1. MgCdZn2S4 (#156), (11-20) facet, 9.8 Å thick layer: DFT-r2SCAN electron affinity 3.42 eV
2. boron nitride (#187), 2D sheet, 3L: HSE06@PBE computed band gap 5.73 eV [expt.: BN (P-6m2): optical gap = 5.83 eV (film, 1 layer, UV-vis absorption)]
3. In8O11N (P1), close pair: r²SCAN+rVV10 (remark: doubtful: it includes the strain energy of another functional's geometry) interaction energy of the pair (negative for attraction) 0.098 eV
4. GeSiO4 (#65), (100) facet, 6.1 Å thick layer: DFT-PBEsol ionization potential 8.21 eV
5. Cd3ZnSeSTe2 (#8): PET-MAD-S 1.6 (machine-learned potential) volume 29.3 Å³/atom
6. CuAl3 (#12), (010) facet, 5.6 Å thick layer: EAM (force field) surface energy 1.26 J/m2
7. LiAsSe2 (#12), (110) facet, 16.2 Å thick layer: DFT-PBE computed smallest direct gap 0.284 eV [expt.: bulk LiAsSe2 (Cc): band gap = 1.06 eV (powder)]
8. D019 Ni3Sn, (0001) facet, 4.2 Å thick layer: DFT-PBEsol work function 4.74 eV
9. Ga5Sb3PAs (#1): PET-OMat-S+D3(BJ) (machine-learned potential) volume 25.6 Å³/atom
10. Ni2GeSi (#26), (010) facet, 17.2 Å thick layer: revPBE computed band gap 0.00 eV
11. Zr4PtZn, (100)-oriented slab, thickness ≈ 11 Å, indexed as {001} in the underlying tetragonal cell: WC density of states within about 0.2 eV of the Fermi level 1.208 states/eV per atom
12. ZrO2 (Pca21), (100) surface, 10.5 Å film: DFT-PBEsol electron affinity 3.79 eV [expt.: ZrO2 (phase not stated): electron affinity = 2.5 eV]
13. Hf2Zr2C3N (#166), neutral Zr vacancy defect, 32 atoms per supercell: MS2 density of states within about 0.4 eV of the Fermi level 0.246 states/eV per atom
14. MgZnO2 (#160), (11-20) facet, 8.0 Å thick layer: DFT-r2SCAN (remark: doubtful: it includes the strain energy of another functional's geometry) surface energy 1.39 J/m2
15. rock-salt yttrium(III) nitride, (001) facet, 7.3 Å thick layer: SCAN electron affinity 2.59 eV
16. SiGe5C6 (#157), (10-10) facet, 9.5 Å thick layer: DFT-PBEsol electron affinity 4.23 eV